First-principles data

* tetragonal LaCoGe<sub>3</sub> in I4mm, #107: AM05 atomic volume 18.0 Å^3/atom [measured: volume = 18.67 Å³/atom (diffraction)]